{"formula": "Ti6Al2N", "sg": "Fm-3m", "xc": "MACE-MPA-0 (machine-learned potential)", "remark": "without LO-TO splitting", "highest zone-center phonon frequency [cm⁻¹]": 416}
{"formula": "Cu2CdIn2Se5", "sg": "Cm", "xc": "MACE-MPA-0+D3(BJ) (machine-learned potential)", "remark": "without LO-TO splitting", "highest zone-center phonon frequency [cm⁻¹]": 224}
{"formula": "Co2AlSi", "sg": "Fm-3m", "case": "-0.8% biaxial strain in the (110) plane", "xc": "vdW-DF2", "remark": "without LO-TO splitting", "highest zone-center phonon frequency [cm⁻¹]": 338}
{"formula": "L12 titanium trialuminide", "case": "-0.5% uniaxial strain along [110]", "xc": "r²SCAN", "remark": "without LO-TO splitting", "highest zone-center phonon frequency [cm⁻¹]": 364}
{"formula": "Cs2KAlH6", "sg": "Fm-3m", "xc": "r²SCAN", "remark": "without LO-TO splitting", "highest zone-center phonon frequency [cm⁻¹]": 1513}
{"formula": "α-quartz germanium(IV) oxide", "case": "+3% biaxial strain in the (0001) plane", "measured": "unstrained GeO2 (P3121): highest zone-centre phonon = 960 cm⁻¹ (Raman)", "xc": "PET-OMAD-S (machine-learned potential)", "remark": "without LO-TO splitting", "highest zone-center phonon frequency [cm⁻¹]": 904}
{"formula": "V5Pt", "sg": "C2/m", "xc": "GGA-PBEsol", "remark": "without LO-TO splitting", "highest zone-center phonon frequency [cm⁻¹]": 343}
{"formula": "CdSb2", "sg": "P4_32_12", "xc": "GGA-PBEsol", "remark": "without LO-TO splitting", "highest zone-center phonon frequency [cm⁻¹]": 182}
{"formula": "ZrGaCd2", "sg": "I4/mmm", "xc": "r²SCAN", "remark": "without LO-TO splitting", "highest zone-center phonon frequency [cm⁻¹]": 193}
{"formula": "K2S2O5", "sg": "P2_1/m", "case": "-0.75% biaxial strain in the (001) plane", "xc": "HSE", "remark": "without LO-TO splitting", "highest zone-center phonon frequency [cm⁻¹]": 1219}
{"formula": "In3Al2P3As2", "sg": "Imm2", "xc": "DFT-LDA", "remark": "without LO-TO splitting", "highest zone-center phonon frequency [cm⁻¹]": 416}
{"formula": "CsAlSi", "sg": "P-6m2", "xc": "GGA-PBEsol", "remark": "without LO-TO splitting", "highest zone-center phonon frequency [cm⁻¹]": 428}